First-principles data

We ran r2SCAN meta-GGA on monoclinic TlVO2F2 [P2_1] and found that its largest on-site spin moment is 0.000 μ_B. We ran GGA-PBEsol on a nanosheet of NiOCl (remark: doubtful) and found that its largest on-site spin moment is 0.233 μ_B. We ran PBEsol0 on Ni2GeO4 [Fd-3m] (+0.75% biaxial strain in the (001) plane) and found that its largest on-site spin moment is 1.702 μ_B. When unstrained Ni2GeO4 (cubic, Fd-3m) is measured, the ordered moment is 2.2 μB (for Ni, 4.2 K). When monoclinic Li3Ga3VO8 [C2/m] is calculated with r2SCAN meta-GGA, the largest on-site spin moment is 0.970 μ_B. When a sheet of Cr4S3OBr4 is calculated with DFT-LDA, the largest on-site spin moment is 3.195 μ_B. When rhombohedral VBO3 (vanadium borate) [R-3c] (in the unit cell of AlBO3) is calculated with GGA-PBEsol (remark: doubtful), the largest on-site spin moment is 1.820 μ_B. When orthorhombic K3VO3F2 [Fmm2] is calculated with r2SCAN meta-GGA, the largest on-site spin moment is 0.000 μ_B. When monoclinic Na3GdI6 [C2] is calculated with PBE+U, the largest on-site spin moment is 6.870 μ_B. When LiMnAs [P4/nmm] is calculated with GGA-PBEsol, the largest on-site spin moment is 3.347 μ_B. Experimentally, it has an ordered moment of 3.72 μB (tetragonal, antiferromagnetic, for Mn, 1.6 K, neutron powder diffraction). We ran r2SCAN meta-GGA on trigonal Mg2Co2Nb2O9 [P-3c1] and found that its largest on-site spin moment is 2.680 μ_B. When NbTi2VO8 [Cm] is calculated with r2SCAN meta-GGA, the largest on-site spin moment is 1.740 μ_B. When orthorhombic CuSeO4 (copper(II) selenate) [Cmcm] (+1.5% uniaxial deformation along [100]) is calculated with GGA-PBEsol, the largest on-site spin moment is 0.631 μ_B, the strain energy is 0.985 meV per atom and the σ_uniaxial (tensile > 0) is 1.851 GPa. As measured, CuSeO4 (Pnma) has an ordered moment of 0.9 μB (for Cu, give or take 0.1, at 7.2 K, by neutron diffraction, on a powder).